{"compound": "WIr3", "space_group": "Pmmn, #59", "method": "r²SCAN", "volume [Å³ per atom]": 14, "expt.": "WIr3 (P63/mmc): volume 14.35 Å³/atom (diffraction)"}
{"compound": "In4Ga3O9(AsO4)", "space_group": "R-3, #148", "system": "(0001) surface", "method": "band alignment in G0W0 (on r2SCAN's bands)", "ionization energy (G0W0) [eV]": 10.92, "G0W0 electron affinity of the most stable surface [eV]": 7.80}
{"compound": "RaHfN2", "space_group": "Pna2_1, #33", "method": "r2SCANh", "volume [Å³ per atom]": 21}
{"compound": "strontium gallate", "space_group": "Pnma, #62", "method": "r²SCAN", "donor level depth EC − ED (hydrogenic model) [meV]": 22.3, "orbit radius of a donor electron in the hydrogenic model [angstrom]": 21.1, "ε_static (point-charge screening)": 15.2}
{"compound": "W18Co10Si11", "space_group": "C2/m, #12", "method": "a learned potential, on a structure that the potential relaxed and DFT didn't", "equilibrium volume V0 from ML force field relaxation only (no DFT relaxation) [Å³ per atom]": 12.83, "E_f (MLIP energy and geometry, not DFT-relaxed) [eV per atom]": -0.239, "MLP-predicted formation energy with respect to competing phases for a structure relaxed by the MLP only, without DFT [meV/atom]": 69}
{"compound": "NaCeZr2N4", "space_group": "R-3m", "system": "(01-18) surface", "method": "GGA-PBEsol", "work function [eV]": 2.6}
{"compound": "ZnSnP2", "space_group": "P31m", "system": "(11-20) surface", "method": "r2SCAN+rVV10", "specific surface energy [J/m2]": 0.8}
{"compound": "Nb3S4", "space_group": "P6_3/m, #176", "system": "(11-20) surface", "method": "r²SCAN", "specific surface energy [J/m2]": 0.9}